How well do first-principles methods describe BaHI3O9 (P21/c)?

Volume. Calculations give 15.47 Å³/atom with r2SCAN meta-GGA. Experiment gives 15.30 Å³/atom (296 K, diffraction).